| crystal | space group | case | measured | method | remark | result |
|---|---|---|---|---|---|---|
| chalcopyrite AgGaSe2 | I-42d | P atom occupying a Se lattice site, 1 in 16 | undoped AgGaSe2 (chalcopyrite, I-42d): band gap = 1.8 eV (298 K) | HSE | - | theoretical widest gap in the density of states around E_F 0.738 eV; theoretical gap between the highest occupied and lowest unoccupied levels 0.599 eV; total spin moment m_s of the cell 1 Bohr magnetons; largest local spin magnetic moment μ_spin 0.329 Bohr magnetons |
| ordered Hg0.6Zn0.4Te | Cm | Se atom occupying a Te lattice site (site 4 of 5), 1 in 15 | - | r2SCAN0 | - | theoretical widest gap in the density of states around E_F 1.418 eV; theoretical gap between the highest occupied and lowest unoccupied levels 1.418 eV |
| α-GeSe | - | Si atom occupying a Ge lattice site, 1 in 16 | undoped GeSe (Pnma): band gap = 1.13 eV (single crystal, room-temperature absorption) | DD-RSH-CAM | - | theoretical widest gap in the density of states around E_F 1.383 eV; theoretical gap between the highest occupied and lowest unoccupied levels 1.383 eV |
| NiWO4 | P2/c | - | band gap = 2.97 eV (wolframite), ordered moment = 2.25 μB (single crystal, for Ni, single-crystal neutron diffraction) | HSE | not the ground state | theoretical widest gap in the density of states around E_F 3.440 eV; theoretical gap between the highest occupied and lowest unoccupied levels 3.440 eV; largest local spin magnetic moment μ_spin 1.731 Bohr magnetons |
| 1T-PtS2 | - | - | band gap = 0.95 eV (layer-type structure) | HSE06+D3(BJ) | doubtful: it relaxed to a cell whose proportions differ from the given one's by over 8% | theoretical widest gap in the density of states around E_F 0.620 eV; theoretical gap between the highest occupied and lowest unoccupied levels 0.620 eV |
| SrIn2SnO6 | R3 | - | - | B1WC | - | theoretical widest gap in the density of states around E_F 2.770 eV; theoretical gap between the highest occupied and lowest unoccupied levels 2.770 eV |
| Be13AsTe12 | P1 | far pair | - | HSE06+D3(BJ) | - | theoretical widest gap in the density of states around E_F 2.224 eV; theoretical gap between the highest occupied and lowest unoccupied levels 0.000 eV |
| In6AlP6As | R3m | Zn atom occupying an In lattice site (site 1 of 6), 1 in 18 | - | HSE | - | theoretical widest gap in the density of states around E_F 1.320 eV; theoretical gap between the highest occupied and lowest unoccupied levels 0.000 eV |
| SnGeSi2O8 | P2 | Fe substituting for Sn, 1 in 4 | - | DD-RSH-CAM | doubtful | theoretical widest gap in the density of states around E_F 4.175 eV |
| NaH4O2I | P-1 | Cl atom occupying an I lattice site, 1 in 6 | - | r²SCAN | - | theoretical widest gap in the density of states around E_F 4.297 eV; theoretical gap between the highest occupied and lowest unoccupied levels 4.297 eV |
| lithium silver aluminum sulfide (LiAgAl2S4) | I-42m | neutral Al-on-Ag antisite, 40-atom cell | - | r2SCANh | - | theoretical widest gap in the density of states around E_F 1.988 eV; theoretical gap between the highest occupied and lowest unoccupied levels 1.418 eV |
| Mg2Zn4S5Te | P3 | - | - | r2SCANh | - | theoretical widest gap in the density of states around E_F 3.460 eV; theoretical gap between the highest occupied and lowest unoccupied levels 3.460 eV |
| beta-Y2Si2O7 | C2/m | Ti atom occupying a Si lattice site, 1 in 6 | - | B1WC | - | theoretical widest gap in the density of states around E_F 6.224 eV; theoretical gap between the highest occupied and lowest unoccupied levels 6.224 eV |
| LaSF | Pnma | Cl atom occupying a F lattice site, 1 in 8 | undoped LaSF (P4/nmm): band gap = 2.71 eV (powder, diffuse reflectance) | HSE | - | theoretical widest gap in the density of states around E_F 3.921 eV; theoretical gap between the highest occupied and lowest unoccupied levels 3.921 eV |
| Ga3Al2B3P8 | P222 | neutral B vacancy (site 3 of 3), 32-atom cell | - | r2SCAN+SOC | - | theoretical widest gap in the density of states around E_F 0.360 eV; theoretical gap between the highest occupied and lowest unoccupied levels 0.000 eV |
| cadmium zinc telluride (Cd4Zn3Te7) | Imm2 | neutral Cd vacancy (site 3 of 4), 28-atom cell | - | HSE | - | theoretical widest gap in the density of states around E_F 1.628 eV; theoretical gap between the highest occupied and lowest unoccupied levels 0.000 eV |